DFT results

LuTiGe4 [Amm2] | PET-OMAD-S (machine-learned potential) | lowest Γ-point phonon frequency excluding acoustic modes (imaginary reported as negative): 81.70 1/cm
RuGe [#166] | r2SCAN+SOC | formation enthalpy: 0.20 eV per atom
Rb₃ClIBr [#44] | DD-RSH-CAM | calculated energy band gap: 6.95 eV
Pt₃W₂Nb [#123] | HSE06 | calculated energy band gap: 0.00 eV
AlFeMnW [#216] | SCAN | mean atomic volume: 12.1 Å³ per atom
WZ indium(III) phosphide, uniaxial strain ε = -2.4% along [112̄0] | PBEsol | calculated minimum direct band gap: 0.545 eV [measured: InP (P63mc): band gap 1.42 eV (nanostructure, 300 K, photoluminescence)]
ordered Al₀.₅In₀.₅Te [#123] | OFR2 | DOS near EF (about ±0.4 eV): 0.388 states/eV per atom | mixing enthalpy with respect to Fm3̄m InTe and Fm3̄m AlTe: 36.05 meV atom⁻¹
RbAgBr2 [R-3m] | r2SCAN | lowest Γ-point phonon frequency excluding acoustic modes (imaginary reported as negative): 53.45 1/cm | mean electronic dielectric constant ε∞: 3.376 | direction-averaged n(0): 1.837 | double refraction (ne − no): -0.084
MgInAl [Imma] | HSE06 | lowest Γ-point phonon frequency excluding acoustic modes (imaginary reported as negative): -60.47 1/cm
GeBiTe₃ [#162] | MACE-MPA-0+D3(BJ) (machine-learned potential) | incompressibility: 33 GPa
BaLi₂GeO₄ [#121] | rigid-ion Morse (force field) | single-crystal elastic constant C44: 23.97 GPa | Poisson's ratio νH in the Hill approximation: 0.315 | longitudinal sound velocity vl (polycrystalline): 5.091 km/s | transverse sound velocity vt of the polycrystalline aggregate: 2.647 km/s | θD from the mean sound velocity: 374.9 K
SnScAg₂ [#123] | PBEsol | θD from the mean sound velocity: 261.0 K
AlTi₄MgC₂ [#187] | PBEsol | lowest Γ-point phonon frequency excluding acoustic modes (imaginary reported as negative): 69.53 1/cm
ZrPt2S5Se [Cm] | r2SCAN+rVV10 | ⟨d⟩ from the Pt site to its 6 NNs: 2.417 Å
CrAs₂ (chromium diarsenide) [#58] | HSE06 (remark: not the ground state; doubtful: the cell isn't fully relaxed) | magnetic moment: 1.02 Bohr magnetons per atom
Al₂RuCa [#123] | SOGGA11 | mean atomic volume: 19.1 Å³ per atom
InZnSr₄ [#123], uniaxial strain ε = -1.2% along [001] | r2SCAN (remark: without LO-TO splitting) | top zone-centre optical mode: 112 1/cm
TiPd2In [Fm-3m] | LDA | lowest Γ-point phonon frequency excluding acoustic modes (imaginary reported as negative): 95.40 1/cm
Mn₂CaAs₂ [#164], +2% biaxial strain parallel to (0001) | HSE06 (remark: not the ground state) | magnetic moment: 2.00 Bohr magnetons per atom
Li₄NCl [#166], +1% biaxial strain parallel to (0001) | rev-vdW-DF2 | calculated energy band gap: 1.77 eV
CaLi₄P₂ [#166] | PET-OMat-S+D3(BJ) (machine-learned potential) | incompressibility: 50 GPa
Mg₃PBrI₂ [#6] | PBEsol+D3(BJ) | calculated energy band gap: 2.12 eV
ordered AgI₀.₂₅Cl₀.₇₅ [#221] | LDA | incompressibility: 65 GPa
CdZnO2 [C222] | HISS | calculated energy band gap: 2.28 eV